First-principles data

Crystal & Symmetry & System & experiment & Theory & Result \\
\hline
wurtzite AlP & P63mc & - & AlP (F-43m): electronic permittivity 7.54, refractive index 3.03 (near the band-gap wavelength) & PBEsol & lowest optical phonon frequency at Γ (imaginary shown as negative) 98.93 cm^-1; mean electronic dielectric constant ε_∞ 8.390; mean long-wavelength refractive index 2.897; birefringence Δn (n_e − n_o) 0.065 \\
rocksalt silver(I) bromide & - & (111) in-plane biaxial strain of +1% & - & PET-MAD-S 1.6+D3(BJ) (machine-learned potential) & lowest optical phonon frequency at Γ (imaginary shown as negative) 81.01 cm^-1 \\
trigonal GaAlNAs & P3m1 & (0001) in-plane biaxial strain of +1% & - & SevenNet-0 (machine-learned potential) & lowest optical phonon frequency at Γ (imaginary shown as negative) 88.78 cm^-1 \\
tetragonal Ga2AlSb3 & I-4m2 & - & - & PBE & lowest optical phonon frequency at Γ (imaginary shown as negative) 52.98 cm^-1 \\